- AlInN2 (P-4m2): DFT (PBE) mass per unit volume 5.365 g/cm^3, mean NN distance 1.993 Å, lattice parameter a 3.324 Å, cell parameter along the c axis 4.758 Å, average In-site bond length (4 nearest neighbors) 2.164 Å
- LuO7ScTi2 (C2/c, no. 15): DFT (r2SCAN) mass per unit volume 4.701 g/cm^3, mean NN distance 1.888 Å, lattice parameter a 11.21 Å, unit-cell edge length b 9.090 Å, cell parameter along the c axis 6.486 Å, lattice parameter β (conventional cell) 114.0 deg
- GeSc2Te4 (Fmmm): DFT (PBEsol) mass per unit volume 5.779 g/cm^3, mean NN distance 2.878 Å
- orthorhombic zinc tin nitride (Pna21, no. 33): DFT (PBEsol) mass per unit volume 6.566 g/cm^3, mean NN distance 2.044 Å, lattice parameter a 5.837 Å, unit-cell edge length b 6.719 Å, cell parameter along the c axis 5.471 Å, average Sn-site bond length (4 nearest neighbors) 2.071 Å; vs experiment: ZnSnN2 (Pna21): a = 5.954 Å (film, synchrotron XRD, on the paper's own axes)
- AgRu (Pmma): DFT (PBEsol) mass per unit volume 11.49 g/cm^3, mean NN distance 2.562 Å
- scandium sesquioxide (R-3, no. 148): DFT (PBEsol) mass per unit volume 3.753 g/cm^3, mean NN distance 2.055 Å, lattice parameter a 5.371 Å, cell parameter along the c axis 14.65 Å, minimum Sc–neighbor distance d_min 2.040 Å; vs experiment: Sc2O3 (body-centred cubic, Ia-3): density 3.864 g/cm³
- zinc tin trioxide (R3c, no. 161): DFT (PBE) mass per unit volume 6.558 g/cm^3, mean NN distance 2.033 Å, lattice parameter a 5.350 Å, cell parameter along the c axis 14.22 Å, average Sn-site bond length (3 nearest neighbors) 2.074 Å; vs experiment: a = 5.262, c = 14.003 Å (powder)
- magnesium silicon arsenide (Pna21, no. 33): DFT (PBEsol) mass per unit volume 3.574 g/cm^3, mean NN distance 2.412 Å, lattice parameter a 6.838 Å, unit-cell edge length b 8.331 Å, cell parameter along the c axis 6.597 Å, average As-site bond length (4 nearest neighbors) 2.489 Å
- CoFe6MnPt2 (P4mm, no. 99): DFT (PBEsol) mass per unit volume 11.76 g/cm^3, mean NN distance 2.477 Å, lattice parameter a 2.727 Å, cell parameter along the c axis 15.94 Å, average Co-site bond length (12 nearest neighbors) 2.522 Å
- As4Sn3 (P63/m, no. 176): DFT (PBEsol) mass per unit volume 4.916 g/cm^3, mean NN distance 2.640 Å, lattice parameter a 10.97 Å, cell parameter along the c axis 4.253 Å, average As-site bond length (3 nearest neighbors) 2.657 Å
- Cd6SeTe5 (P2/m): DFT (r2SCAN) mass per unit volume 6.960 g/cm^3, mean NN distance 2.897 Å, lattice parameter a 7.454 Å, unit-cell edge length b 4.247 Å, cell parameter along the c axis 10.49 Å, lattice parameter β (conventional cell) 90.21 deg
- Ge2NbSb (R3m, no. 160): DFT (PBEsol) mass per unit volume 7.429 g/cm^3, mean NN distance 2.634 Å, lattice parameter a 3.658 Å, cell parameter along the c axis 20.83 Å, average Nb-site bond length (7 nearest neighbors) 2.763 Å
- Ge2Sn (P6/mmm, no. 191): DFT (PBEsol) mass per unit volume 6.959 g/cm^3, mean NN distance 2.896 Å, lattice parameter a 4.892 Å, cell parameter along the c axis 3.039 Å, minimum Sn–neighbor distance d_min 3.039 Å
- CPb2Si (Cm, no. 8): DFT (r2SCAN) mass per unit volume 8.659 g/cm^3, mean NN distance 2.226 Å, lattice parameter a 19.80 Å, unit-cell edge length b 3.337 Å, cell parameter along the c axis 5.438 Å, lattice parameter β (conventional cell) 104.0 deg
- Ca2O6TiZr (P4/mmm, no. 123): DFT (PBEsol) mass per unit volume 4.147 g/cm^3, mean NN distance 2.104 Å, lattice parameter a 3.992 Å, cell parameter along the c axis 7.919 Å, average Ca-site bond length (12 nearest neighbors) 2.817 Å
- gallium mononitride (P-6m2, no. 187): r2SCAN+rVV10 mass per unit volume 5.290 g/cm^3, mean NN distance 1.845 Å, lattice parameter a 3.196 Å, cell parameter along the c axis 5.942 Å, average Ga-site bond length (3 nearest neighbors) 1.845 Å; vs experiment: GaN (hexagonal, P63mc): density 6.1 g/cm³ (293 K)
- AlCu4Ga3O8 (P-3m1, no. 164): DFT (PBEsol) mass per unit volume 6.004 g/cm^3, mean NN distance 1.879 Å, lattice parameter a 2.943 Å, cell parameter along the c axis 22.80 Å, average Al-site bond length (6 nearest neighbors) 1.941 Å
- BN2Sc (P4/mmm, no. 123): DFT (PBE) mass per unit volume 3.698 g/cm^3, mean NN distance 2.110 Å, lattice parameter a 2.985 Å, cell parameter along the c axis 4.224 Å, average B-site bond length (6 nearest neighbors) 2.111 Å
- Fe3Pt2Re3 (Amm2, no. 38): DFT (PBEsol) mass per unit volume 17.57 g/cm^3, mean NN distance 2.530 Å, lattice parameter a 4.226 Å, unit-cell edge length b 5.401 Å, cell parameter along the c axis 9.244 Å, average Fe-site bond length (12 nearest neighbors) 2.637 Å
- Mo3N6Ti2Zr (P3m1, no. 156): DFT (PBE) mass per unit volume 7.541 g/cm^3, mean NN distance 2.149 Å, lattice parameter a 3.038 Å, cell parameter along the c axis 15.40 Å, average Zr-site bond length (6 nearest neighbors) 2.255 Å
- O7ScTaY2 (Cmmm, no. 65): DFT (PBE) mass per unit volume 5.868 g/cm^3, mean NN distance 2.099 Å, lattice parameter a 7.316 Å, unit-cell edge length b 10.50 Å, cell parameter along the c axis 3.798 Å, average Y-site bond length (6 nearest neighbors) 2.293 Å
- O6SW (P4mm, no. 99): DFT (r2SCAN) mass per unit volume 5.369 g/cm^3, mean NN distance 1.598 Å, lattice parameter a 4.834 Å, cell parameter along the c axis 4.128 Å, average S-site bond length (3 nearest neighbors) 1.549 Å
- KTe2O6 (Fd-3m): DFT (PBE) mass per unit volume 4.474 g/cm^3, mean NN distance 2.133 Å, lattice parameter a 10.50 Å, average K-site bond length (6 nearest neighbors) 3.196 Å
- Cd2Hg2S3Se (P3m1, no. 156): DFT (PBE) mass per unit volume 6.054 g/cm^3, mean NN distance 2.594 Å, lattice parameter a 4.267 Å, cell parameter along the c axis 27.88 Å, average Cd-site bond length (4 nearest neighbors) 2.605 Å